DFT results

Task: estimate the r2SCAN+D3 result for Rb(H<sub>2</sub>SeO<sub>3</sub>)(HSeO<sub>3</sub>) (P2<sub>1</sub>2<sub>1</sub>2<sub>1</sub>).
Answer: E<sub>f</sub> -1.12 eV per atom

In experiments on Li2In2SiS6 (Cc), the band gap is 3.61 eV (powder).
Task: estimate the CAM-B3LYP result for Li<sub>2</sub>In<sub>2</sub>SiS<sub>6</sub> (Cc) (geometry: r2SCAN).
Answer: theoretical energy gap 6.03 eV